DFT results

* TiPbBaSe4 (P2_1/m, #11): PBEsol CBM effective mass 0.66 m0
* CdGeN2 (I-42d, #122): MACE-MPA-0 (machine-learned potential) volume per atom 13.5 Å^3/atom
* TiPb2O3F2 (P4/nmm, #129): HSE06 ΔEf -2.41 eV atom⁻¹
* Ni2Sc2Ge3 (Cmcm, #63), -0.5% isotropic strain within the (001) plane: HSE06 theoretical E_gap 0.00 eV
* CuCaCl6 (R-3, #148): PBEsol ΔEf -0.93 eV atom⁻¹
* SnInCu6 (P-6m2, #187): r2SCAN calculated density 9.144 g/cc, average distance from each atom to its closest neighbor 2.605 Å, a-axis lattice constant 5.461 Å, lattice parameter c 4.322 Å, average Cu-site bond length (12 nearest neighbors) 2.694 Å
* MnRbCsF5 (Pmmm, #47): r2SCAN maximum local spin moment 3.729 μ_B
* ZnPb2Sn2Te5 (R3m): r2SCAN (remark: doubtful: this method may have relaxed the cell to another structure than the given one) theoretical E_gap 0.26 eV
* Zn7Ta (Fm-3m, #225): PBEsol a-axis lattice constant 7.762 Å, calculated density 9.070 g/cc, average distance from each atom to its closest neighbor 2.744 Å
* Cs2KHS2O8 (C2/m), on the lattice of Cs2KHSe2O8: HSE06 average distance from each atom to its closest neighbor 1.749 Å, average S-site bond length (4 nearest neighbors) 1.483 Å
* Mn3Co4Al (Cmcm): PBEsol+DMFT largest persistent d-electron local moment in the paramagnet 3.246 μ_B, max. d-shell μ_inst 3.469 μ_B
* Ti6CrCo5 (Cmmm): r2SCAN ΔEf -0.34 eV atom⁻¹
* HfZnO3 (R-3c, #167): PBE0 theoretical E_gap 5.97 eV
* CO2 (P42/mnm), at 6 GPa: MVS (remark: doubtful) harmonic average of the effective mass of holes over crystal directions 2.092 m0
* Y2Ru3Cu (R-3m), +2.4% biaxial strain in the (0001) plane: r2SCAN density of electronic states g(E) within roughly 0.2 eV on either side of the Fermi level 1.096 states/eV per atom, energy difference ΔE with respect to the unstrained lattice 17.77 meV/atom, avg. in-plane stress (+ = tension) 6.419 GPa
* Ba3EuTi4O10 (I4/mmm): PBEsol shear sound speed (polycrystalline) 3.494 km s⁻¹, θD from the mean sound velocity 483.0 K
* In2Nb3Ta3 (I4mm, #107): SOGGA volume per atom 18.2 Å^3/atom
* MnTiTe4 (C2/m, #12), (100) plane strained biaxially by +1.6%, remaining dimensions unchanged: r²SCAN+rVV10 net magnetic moment μ 0.56 μB per atom
* PtBaO3 (P6_3/mmc, #194): PET-OMat-S (machine-learned potential) volume per atom 16.0 Å^3/atom
* GaRe2C (P-6m2, #187): PET-OMAD-S (machine-learned potential) θD from the mean sound velocity 423.3 K
* NbSeS (P-3m1, #164), ordered, space group P-3m1, 38% unlike pairs: r²SCAN+D3(BJ) density of electronic states g(E) within roughly 0.4 eV on either side of the Fermi level 0.532 states/eV per atom, total energy with respect to the P-3m1 configuration with 25% unlike-atom pairs -1.278 meV/atom
* high quartz (SiO2), -2.4% [0001] uniaxial strain: HSE06 volume per atom 13.6 Å^3/atom [experiment: unstrained SiO2 (P6222): volume 13.23 Å³/atom (diffraction)]
* SnO2 (I-42d, #122): GAM theoretical E_gap 2.24 eV [experiment: SnO2 (P42/mnm): band gap 3.62 eV (300 K)]
* In2Y6O (Fm-3m, #225): HSE06 theoretical E_gap 0.00 eV
* Mg2Cd2SSe3 (P3m1, #156): PET-OMAD-S (machine-learned potential) single-crystal elastic constant C44 12.02 GPa, polycrystalline Poisson's ratio ν (Hill average) 0.377, speed of sound (longitudinal, polycrystalline) 4.005 km s⁻¹, shear sound speed (polycrystalline) 1.781 km s⁻¹, θD from the mean sound velocity 201.3 K
* CdCN2 (R-3m): HSE12 theoretical E_gap 4.03 eV
* Be2Ge2PSbAs2 (P1), P1 order with 67% unlike pairs: r2SCAN volume per atom 20.5 Å^3/atom
* GaPtMg (P-6m2, #187): RPA@r²SCAN ΔEf -0.66 eV atom⁻¹
* NiMnCsCl6 (P312, #149): PBEsol volume per atom 28.2 Å^3/atom
* SnPb2CdS4 (C2/m, #12), at the lattice parameters of MgPb2SnS4: PET-OMat-S (machine-learned potential) K0 62 GPa
* VGeO4 (Pmmn, #59): SOGGA11 maximum local spin moment 0.973 μ_B
* Fe2MnGe3 (Cmmm, #65): BEEF-vdW density of electronic states g(E) within roughly 0.2 eV on either side of the Fermi level 0.668 states/eV per atom, spin polarisation near the Fermi level -42.25 %, maximum local spin moment 2.036 μ_B